Simulation summary

Formula	Symmetry	Case	Method	Remark	Result	measured
GeCO4	C2	-	MACE-MPA-0+D3(BJ) (machine-learned potential)	-	formation energy per atom -1.49 eV/atom	-
CSiO4	P-3m1	-	SCAN	doubtful	hole eff. mass (directional harmonic avg.) 1.280 m₀	-
In4P2BiSb	R3m	-	MACE-MPA-0 (machine-learned potential)	-	Hill-averaged shear modulus GH 14.10 GPa; E_VRH 38.30 GPa; C11 69.02 GPa; C12 35.07 GPa; C13 33.21 GPa; C33 65.59 GPa	-
Sc-Ti-Cu compound ScTiCu2	P4/mmm	biaxially strained by -2.4% in the (001) plane	DFT-r2SCAN	-	total magnetic moment per atom 0.16 μB/atom	-
Fe-Co-Ga compound FeCoGa2	P4/mmm	lattice fixed to that of FePtGa2	SCAN	-	total magnetic moment per atom 0.83 μB/atom	-
B1 HfN	-	biaxially strained by -2.4% in the (001) plane	DFT-r2SCAN	-	cell volume per atom 11.1 Å3/atom	unstrained HfN (Fm-3m): volume = 11.53 Å³/atom (diffraction)
cesium lithium copper sulfide (CsLi2CuS2)	P-6m2	-	SevenNet-0 (machine-learned potential)	-	formation energy per atom -0.15 eV/atom	-
LiNa3BrCl3	Ima2	-	SevenNet-l3i5+D3(BJ) (machine-learned potential)	-	cell volume per atom 27.3 Å3/atom	-
Sb2S3	-	nanosheet, both in-plane lattice constants changed by +0.8%	DFT-PBE	-	ionization potential (IP) 5.70 eV	-
Al2NP	P-3m1	-	PW91	doubtful: it includes the strain energy of another functional's geometry	formation energy per atom -0.28 eV/atom	-
zinc-blende GaAs	F-43m	-	WC	-	formation energy per atom -0.33 eV/atom	formation enthalpy = -0.369 eV/atom (298 K)
TaW4N5	P-6m2	-	PET-OMat-S (machine-learned potential)	-	cell volume per atom 10.5 Å3/atom	-
indium aluminum arsenide (In4AlAs5)	R3m	-	DFT-PBEsol	-	cell volume per atom 27.8 Å3/atom	-
strontium zirconium oxide (SrZrO3)	I4/mcm	lattice fixed to that of BaZrO3	DFT (LDA)	-	hole eff. mass (directional harmonic avg.) 2.096 m₀	-
SiGe	Pm	uniaxial strain ε = -3% along [001]	GFN1-xTB (tight binding)	-	min. optical phonon freq. at Γ (imag. as negative) 52.89 cm⁻¹	-
ZrNbN2	P-6m2	-3% biaxial strain in the (0001) plane	DFT-PBE	-	min. optical phonon freq. at Γ (imag. as negative) 170.7 cm⁻¹	-
Cd4Se3S	Pm-3m	biaxially strained by +1% in the (001) plane	PET-OMAD-S (machine-learned potential)	-	cell volume per atom 22.0 Å3/atom	-
titanium vanadium oxide (Ti3VO8)	Cmmm	starting from Cmmm polymorph 1	DFT-PBEsol	-	cell length a 6.457 angstrom; lattice constant b 6.490 angstrom; unit cell dimension c 5.821 angstrom; ρ 4.391 g/cm^3; mean nearest-neighbour distance 1.922 angstrom; min. NN distance for V 1.900 angstrom	-
hafnium scandium nitride (HfSc3N4)	Pm-3m	uniaxial strain ε = -1.5% along [001]	MACE-MPA-0 (machine-learned potential)	-	min. optical phonon freq. at Γ (imag. as negative) 159.8 cm⁻¹	-
SiZr3O8	Pmmm	-	DFT-PBEsol	-	formation energy per atom -2.96 eV/atom	-
RuAs4	P21/c	-2% biaxial strain in the (100) plane	PET-MAD-S 1.6 (machine-learned potential)	-	E_strain 9.996 meV per atom; average in-plane stress (tensile positive) -4.282 GPa	-
manganese iron cobalt boride (MnFe2CoB2)	Cm	-	MS2	-	total magnetic moment per atom 0.91 μB/atom	-
scandium lead tantalum sulfide (ScPb2TaS6)	Fm-3m	-	DFT-PBE	-	cell volume per atom 23.6 Å3/atom	-
TaNbZr2Si4	Pmmm	at 2.5 GPa	RPBE	-	DOS within ~0.2 eV of EF 0.452 states/eV per atom	-
LiFeS2O8	C2/m	at 4 GPa	DFT-PBE	-	largest atomic spin magnetic moment 3.954 μ_B	LiFeS2O8 (P21/c) at ambient pressure: ordered moment = 4.33 μB (for Fe, 1.85 K, neutron powder diffraction)
TiSiC2	Cm	-	PET-OMat-S (machine-learned potential)	-	cell volume per atom 11.9 Å3/atom	-
Ag-Al compound Ag3Al	Fm-3m	-	DFT-r2SCAN	-	cell volume per atom 16.7 Å3/atom	-
tungsten molybdenum nitride (WMo2N3)	C2/m	-	PET-MAD-S 1.6 (machine-learned potential)	-	Hill-averaged shear modulus GH 174.7 GPa; E_VRH 441.6 GPa; polycrystalline Poisson's ratio ν (Hill average) 0.264; polycrystalline P-wave velocity 6.855 km s⁻¹; polycrystalline shear wave velocity 3.883 km s⁻¹; Debye temperature ΘD from the average sound velocity 597.2 K	-
cesium rubidium chloride (CsRbCl2)	P4/mmm	-	DFT-PBEsol	doubtful	hole eff. mass (directional harmonic avg.) 1.268 m₀	-
beta-NaS	P63/mmc	-1.5% biaxial strain in the (11-20) plane	PBE+D3	-	E_strain 1.843 meV per atom; average in-plane stress (tensile positive) -0.781 GPa	-
6R-TaS2	-	R3m (form 2) before relaxation	PBE+D3(BJ)	-	ρ0 × λ (∥ c) 416.6 10⁻¹⁶ Ω m²; energy relative to the 2H phase 2.22 meV per atom	-
Ba2SiVS6	P-3m1	-	DFT-PBEsol	-	total magnetic moment per atom 0.10 μB/atom	-